When ordered InCl0.5I0.5 (Amm2) is calculated with LDA (VWN), the hole conductivity effective mass (directional harmonic mean) is 0.337 mₑ.

When Ba3TaTi2O9 (P4/mmm) (sheared by +3.38% between the [100] and [001] axes) is calculated with DFT (PBE), the E_strain is 4.834 meV atom⁻¹ and the shearing stress (τ) is 3.424 GPa.

We ran SevenNet-0 (machine-learned potential) on HfZrGeO6 (P3m1) and found that its V/N is 10.6 Å³/atom.

When HfCrN2 (P-6m2) is calculated with PET-OMat-S (machine-learned potential), the bulk elastic modulus is 287 GPa.

We ran DFT (r2SCAN) on Zn2NiO3 (P-3m1) and found that its formation energy from the elements is -1.40 eV atom⁻¹.

We ran DFT (PBEsol) on La8N4S3Se3 (Pm) (-1.5% biaxial strain in the (001) plane) and found that its CBM effective mass is 0.88 mₑ.

We ran DFT (r2SCAN) on Si7Ge3Sn4 (Imm2) (uniaxially strained by +1.5% along [010], zero transverse strain) and found that its theoretical electronic band gap is 0.00 eV.

When L10 NiFe (P4/mmm) (+1.2% biaxial strain in the (001) plane) is calculated with DFT (PBEsol), the net magnetic moment μ is 1.61 μ_B/atom. When unstrained NiFe (alloy, Fm-3m) is measured, the saturation moment per atom is 1.64 μB (magnetic induction).